Computed values

Task: estimate the r2SCAN result for La4Ni6Au2SiGe7 (I-42m) (+2% isotropic strain within the (001) plane).
Answer: lattice parameter a 6.116 angstrom, lattice parameter c 19.42 angstrom, density 8.405 g/cm^3, ⟨dNN⟩ 2.591 angstrom, smallest first-neighbour distance of gold 2.571 angstrom and largest Au–ligand distance in the first coordination shell 2.572 angstrom

Q: What does r2SCAN give for GaB4As3PSb (P1)?
A: The lattice parameter a is 5.024 angstrom, the lattice parameter b is 6.104 angstrom, the lattice parameter c is 6.117 angstrom, the density is 5.207 g/cm^3, the ⟨dNN⟩ is 2.089 angstrom and the smallest first-neighbour distance of antimony is 2.276 angstrom.

Q: What does r2SCAN+D3(BJ) give for C3Se8 (P-1) (at 1 GPa)?
A: The lattice parameter a is 4.354 angstrom, the lattice parameter b is 9.599 angstrom, the lattice parameter c is 12.17 angstrom, the density is 4.507 g/cm^3, the ⟨dNN⟩ is 1.903 angstrom and the smallest first-neighbour distance of carbon is 1.353 angstrom.

Task: estimate the r2SCAN+D3(BJ) result for PdGeSe4 (P2/m).
Answer: lattice parameter a 6.255 angstrom, lattice parameter b 3.627 angstrom, lattice parameter c 6.259 angstrom, density 6.119 g/cm^3, ⟨dNN⟩ 2.507 angstrom and lattice angle β of the conventional cell 108.9 deg

Q: What does r2SCAN+D3(BJ) give for C9H7As3 (P-1)?
A: The lattice parameter a is 4.170 angstrom, the lattice parameter b is 9.613 angstrom, the lattice parameter c is 13.54 angstrom, the density is 2.154 g/cm^3, the ⟨dNN⟩ is 1.255 angstrom and the smallest first-neighbour distance of hydrogen is 1.081 angstrom.

Task: estimate the PBEsol result for ScBi3Fe2O9 (C2/m).
Answer: lattice parameter a 16.30 angstrom, lattice parameter b 5.476 angstrom, lattice parameter c 4.019 angstrom, density 8.590 g/cm^3, ⟨dNN⟩ 2.023 angstrom and lattice angle β of the conventional cell 91.55 deg

Task: estimate the HSE06 result for CsRb2Ag3As2 (R-3m).
Answer: lattice parameter a 6.329 angstrom, lattice parameter c 21.98 angstrom, density 5.078 g/cm^3, ⟨dNN⟩ 2.977 angstrom, smallest first-neighbour distance of arsenic 2.550 angstrom and largest As–ligand distance in the first coordination shell 2.550 angstrom

Q: What does r2SCAN give for Ga2Al2NAs3 (P3m1)?
A: The lattice parameter a is 3.794 angstrom, the lattice parameter c is 12.52 angstrom, the density is 4.598 g/cm^3 and the ⟨dNN⟩ is 2.255 angstrom.

Task: estimate the r2SCAN result for Ba2TiSnS6 (P4mm) (-0.8% isotropic strain within the (001) plane).
Answer: lattice parameter a 6.660 angstrom, lattice parameter c 5.819 angstrom, density 4.076 g/cm^3, ⟨dNN⟩ 2.517 angstrom, smallest first-neighbour distance of titanium 2.200 angstrom and largest Ti–ligand distance in the first coordination shell 2.416 angstrom

Task: estimate the PBEsol result for Fe2CrCSn (P4/mmm) (-1% isotropic strain within the (001) plane).
Answer: lattice parameter a 3.796 angstrom, lattice parameter c 3.890 angstrom, density 8.719 g/cm^3, ⟨dNN⟩ 2.065 angstrom, smallest first-neighbour distance of chromium 1.945 angstrom and largest Cr–ligand distance in the first coordination shell 1.945 angstrom

Q: What does r2SCAN give for YLuAl2O6 (P-3m1) (+1% uniaxial strain along [1-100])?
A: The lattice parameter a is 3.438 angstrom, the lattice parameter c is 11.39 angstrom, the density is 5.932 g/cm^3, the ⟨dNN⟩ is 1.925 angstrom, the smallest first-neighbour distance of aluminum is 1.806 angstrom and the largest Al–ligand distance in the first coordination shell is 1.990 angstrom.

Q: What does PBEsol give for FeCo3Pd (P-1)?
A: The lattice parameter a is 5.680 angstrom, the lattice parameter b is 6.663 angstrom, the lattice parameter c is 6.735 angstrom, the density is 9.755 g/cm^3, the ⟨dNN⟩ is 2.454 angstrom and the smallest first-neighbour distance of iron is 2.429 angstrom.

Task: estimate the r2SCAN result for Ga2Al3P5 (R3m) (under uniaxial strain of +3.6% in the [11-20] direction).
Answer: lattice parameter a 3.867 angstrom, lattice parameter c 47.03 angstrom, density 3.002 g/cm^3, ⟨dNN⟩ 2.366 angstrom, smallest first-neighbour distance of phosphorus 2.365 angstrom and largest P–ligand distance in the first coordination shell 2.398 angstrom

Task: estimate the r2SCAN result for NiO (nickel monoxide) (Fm-3m) (remark: not the ground state).
Answer: lattice parameter a 4.189 angstrom, density 6.749 g/cm^3, ⟨dNN⟩ 2.095 angstrom, smallest first-neighbour distance of nickel 2.095 angstrom and largest Ni–ligand distance in the first coordination shell 2.095 angstrom
As measured, it has a = 4.181 Å (rock salt) and a density of 6.8 g/cm³ (theoretical density).

Task: estimate the r2SCAN result for Al7P6Sb (Cm) (at 2 GPa).
Answer: lattice parameter a 12.95 angstrom, lattice parameter b 3.909 angstrom, lattice parameter c 11.72 angstrom, density 2.791 g/cm^3, ⟨dNN⟩ 2.369 angstrom and smallest first-neighbour distance of antimony 2.569 angstrom

Task: estimate the r2SCAN result for Ca3Ti2O7 (Cmc2_1) (+1.5% isotropic strain within the (001) plane).
Answer: lattice parameter a 19.75 angstrom, lattice parameter b 5.497 angstrom, lattice parameter c 5.375 angstrom, density 3.732 g/cm^3, ⟨dNN⟩ 2.051 angstrom and smallest first-neighbour distance of oxygen 1.935 angstrom
Measurements on Ca3Ti2O7 (Cmc21) find a = 19.507 Å (295 K, powder XRD, on the paper's own axes). Measurements on unstrained Ca3Ti2O7 (Cmc21) find a density of 3.75 g/cm³ (annealed at 1200 C).